Compound & Symmetry & System & Method & Remark & Result & experiment \\
\hline
Ti₂NbO₅ & No. 31 & spin-paired calculation & r2SCAN+U & - & ΔE_f -3.00 eV per atom & - \\
EuTiCr₃As₅ & No. 187 & - & DFT-r2SCAN & the magnetic order is undecided & max. atomic moment 6.68 Bohr magnetons; μ_0M_s 0.00 T; abs((N_↑ − N_↓)/(N_↑ + N_↓)) at E_F 0.00 %; energy of the lowest non-ferromagnetic order relative to the ferromagnetic state -71 meV per magnetic atom & - \\
AsP & P213 & - & DFT-r2SCAN & - & shear modulus 20 GPa; Young's modulus 52 GPa & - \\
NiW₂O₆ & No. 136 & - & r2SCAN+U & - & ΔE_f -1.91 eV per atom & - \\
ErNi2ScO5 & P-1 & - & r2SCAN+U & - & calculated density 7.10 g cm⁻³; energy above the lowest-energy combination of other phases 37 meV atom⁻¹ & - \\
AlRuO₄ & No. 13 & - & r2SCAN+U & - & net magnetization 0.00 μ_B/atom & - \\
LaHfO & No. 147 & - & DFT-r2SCAN & - & volume per atom 19.2 Å3/atom & - \\
chromium(III) oxide & No. 155 & - & DFT-HSE06 & - & calculated VBM–CBM gap 3.79 eV & Cr2O3 (R-3c): band gap = 3.3 eV (mostly optical) \\
Ge₂TcO₆ (213̄0) surface & No. 162 & - & DFT-r2SCAN & - & ionization potential (IP) 6.44 eV & - \\
NbV₅C₃ (201̄) surface & No. 12 & - & DFT-r2SCAN & - & surface energy 2.98 J m-2 & - \\
lithium iron arsenide & No. 129 & - & DFT-PBEsol & - & K_0 70 GPa & bulk modulus = 57.3 GPa (powder, X-ray diffraction in a helium-loaded diamond anvil cell) \\
Al₅B₁₂ & No. 191 & - & DFT-r2SCAN & - & volume per atom 8.7 Å3/atom & - \\